Computed values

PBEsol+D3(BJ) run on NaCl-type NaBr, +1% axial strain in the [001] direction finished: mean atomic volume = 24.7 A^3/atom [observed: unstrained NaBr (Fm-3m): volume 26.65 Å³/atom (305 K, diffraction)]
GW (G0W0@PBE) run on InAlN2 (P4/mmm) finished: theoretical bandgap energy = 1.89 eV [observed: Al0.5In0.5N (alloy, wurtzite, P63mc): optical gap 2.56 eV (film, sputtered on sapphire, degenerate n-type 10^20-10^21 cm-3, Burstein-Moss shifted)]